N12 run on CoIrTa in P63/mmc, No. 194 finished: mean density of states in a window of roughly ±0.2 eV centred on EF = 0.753 states/eV per atom
r2SCAN run on (110)-oriented Cu2NiPd3 surface in P4/mmm, No. 123, 4.1 Å thick layer finished: mean density of states in a window of roughly ±0.2 eV centred on EF = 0.657 states/eV per atom, spin polarization near the Fermi level = -41.18 %, largest atomic spin magnetic moment = 1.253 μB
LDA run on CuDy2Ga in P4/mmm, No. 123 (remark: not the ground state) finished: mean density of states in a window of roughly ±0.2 eV centred on EF = 6.600 states/eV per atom, average electron speed at the Fermi level = 0.442 10⁵ m/s, spin polarization near the Fermi level = -89.17 %, largest atomic spin magnetic moment = 4.654 μB
MS-B86bl run on (001)-oriented Al8Ga2V surface in P-1, No. 2, 6.9 Å thick layer finished: mean density of states in a window of roughly ±0.2 eV centred on EF = 0.507 states/eV per atom
r²SCAN+D3(BJ) run on (010)-oriented Li3O4Os surface in C2/m, No. 12, 4.3 Å thick layer (remark: not the ground state) finished: mean density of states in a window of roughly ±0.2 eV centred on EF = 0.244 states/eV per atom, spin polarization near the Fermi level = 100 %, largest atomic spin magnetic moment = 1.114 μB
PBEsol run on In2La6N, (111) surface slab, with a thickness of about 12 Å, orientation given in the ordered crystal's own axes finished: mean density of states in a window of roughly ±0.2 eV centred on EF = 1.263 states/eV per atom
HISS run on (110)-oriented Ca2Mg3Y surface in P4/mmm, No. 123, 8.1 Å thick layer finished: mean density of states in a window of roughly ±0.2 eV centred on EF = 0.885 states/eV per atom
r2SCAN run on ScPd2AgGa2 in P-3m1 finished: mean density of states in a window of roughly ±0.2 eV centred on EF = 0.403 states/eV per atom
r2SCAN run on (100)-oriented Pt6Rh2Ru surface in C2/m, No. 12, 8.2 Å thick layer finished: mean density of states in a window of roughly ±0.2 eV centred on EF = 1.758 states/eV per atom
v2-sregTM run on Co2SnTi in P4/mmm, No. 123 finished: mean density of states in a window of roughly ±0.2 eV centred on EF = 0.249 states/eV per atom, average electron speed at the Fermi level = 4.242 10⁵ m/s, spin polarization near the Fermi level = 58.59 %, largest atomic spin magnetic moment = 1.091 μB; vs experimental value: Co2SnTi (Fm-3m): ordered moment 1.03 μB (for Co, Moment per Co)
PBEsol+D3(BJ) run on Ag3Al in C2/m, No. 12 finished: mean density of states in a window of roughly ±0.2 eV centred on EF = 0.273 states/eV per atom
r²SCAN+rVV10 run on (0001)-oriented Ag3Sn surface in P63/mmc, No. 194, 9.5 Å thick layer finished: mean density of states in a window of roughly ±0.2 eV centred on EF = 0.250 states/eV per atom
PBEsol run on Pt8Te in I4/mmm, No. 139 finished: mean density of states in a window of roughly ±0.2 eV centred on EF = 0.927 states/eV per atom, Voigt–Reuss–Hill shear modulus = 55.44 GPa, isotropic Young's modulus in the Voigt–Reuss–Hill (VRH) scheme = 154.8 GPa, C11 = 328.6 GPa, C12 = 192.1 GPa, C13 = 226.7 GPa
HSE06 run on (100)-oriented LaO2 surface in P-1, No. 2, 8.8 Å thick layer finished: mean density of states in a window of roughly ±0.2 eV centred on EF = 0.520 states/eV per atom
PBEsol run on Co2Mo, (001) surface slab, ~8 Å slab cut parallel to {0001} of the hexagonal parent structure, with Al occupying the outermost Co sites finished: mean density of states in a window of roughly ±0.2 eV centred on EF = 1.012 states/eV per atom, spin polarization near the Fermi level = -13.10 %, largest atomic spin magnetic moment = 0.667 μB
PBEsol run on (11-20)-oriented CuGePSe surface in R3m, No. 160, 13.4 Å thick layer finished: mean density of states in a window of roughly ±0.2 eV centred on EF = 0.208 states/eV per atom
vdW-DF3-opt2 run on (100)-oriented Al2Ta3 surface in P4/mbm, No. 127, 10.4 Å thick layer finished: mean density of states in a window of roughly ±0.2 eV centred on EF = 0.732 states/eV per atom
r²SCAN+SOC run on (110)-oriented orthorhombic palladium monosilicide surface, 8.7 Å thick layer finished: mean density of states in a window of roughly ±0.2 eV centred on EF = 0.287 states/eV per atom
HSE12s run on rock-salt indium(II) selenide in Fm-3m, No. 225 finished: mean density of states in a window of roughly ±0.2 eV centred on EF = 0.458 states/eV per atom, average electron speed at the Fermi level = 8.940 10⁵ m/s
r2SCAN run on La8Zn in I4/mmm, No. 139 finished: mean density of states in a window of roughly ±0.2 eV centred on EF = 1.396 states/eV per atom
PBEsol run on TiHg, (101) film, about 14 Å thick, with Ag for the outermost Hg (remark: doubtful) finished: mean density of states in a window of roughly ±0.2 eV centred on EF = 1.098 states/eV per atom, spin polarization near the Fermi level = 2.49 %, largest atomic spin magnetic moment = 0.880 μB
PBEsol run on RuNi4 in Immm, (010) surface, 3.5 Å film finished: mean density of states in a window of roughly ±0.2 eV centred on EF = 1.828 states/eV per atom, spin polarization near the Fermi level = -30.45 %, largest atomic spin magnetic moment = 0.530 μB
HSE12 run on (010)-oriented Ga2In2La3 surface in C2/m, No. 12, 6.2 Å thick layer finished: mean density of states in a window of roughly ±0.2 eV centred on EF = 0.500 states/eV per atom
v2-sregTM run on (100)-oriented AuGa2IrLa surface in P4/nmm, No. 129, 6.4 Å thick layer finished: mean density of states in a window of roughly ±0.2 eV centred on EF = 0.584 states/eV per atom
HSE12s run on (10-10)-oriented As2GeHf6 surface in P-62m, No. 189, 18.7 Å thick layer finished: mean density of states in a window of roughly ±0.2 eV centred on EF = 0.457 states/eV per atom
WC run on HfNbTa in I4mm, No. 107 finished: mean density of states in a window of roughly ±0.2 eV centred on EF = 1.332 states/eV per atom, average electron speed at the Fermi level = 3.735 10⁵ m/s
HSE06 run on BaSb2Zn2 in P4/nmm, No. 129 (remark: doubtful) finished: mean density of states in a window of roughly ±0.2 eV centred on EF = 0.291 states/eV per atom
WC run on Rh3Cu7 in C2/m, (110) surface, 7.0 Å film finished: mean density of states in a window of roughly ±0.2 eV centred on EF = 1.070 states/eV per atom
PBEsol run on CdCoOS, (100) film, about 11 Å thick (on the ordered crystal's own axes) finished: mean density of states in a window of roughly ±0.2 eV centred on EF = 0.563 states/eV per atom, spin polarization near the Fermi level = -46.32 %, largest atomic spin magnetic moment = 2.085 μB
PBEsol run on MgPtSc, (001) surface slab, thickness ≈ 8 Å, indices referred to the ordered cell, Ti substituted for the outermost Sc finished: mean density of states in a window of roughly ±0.2 eV centred on EF = 0.913 states/eV per atom
rMS-RPBEl run on (110)-oriented AlIr3V2 surface in P4/mmm, No. 123, 3.9 Å thick layer finished: mean density of states in a window of roughly ±0.2 eV centred on EF = 1.119 states/eV per atom
PBEsol+SOC run on (001)-oriented plutonium monosilicide surface in Pnma, No. 62, 5.6 Å thick layer finished: mean density of states in a window of roughly ±0.2 eV centred on EF = 3.179 states/eV per atom, largest atomic spin magnetic moment = 5.113 μB, magnitude of the largest atomic orbital magnetic moment = 2.514 μB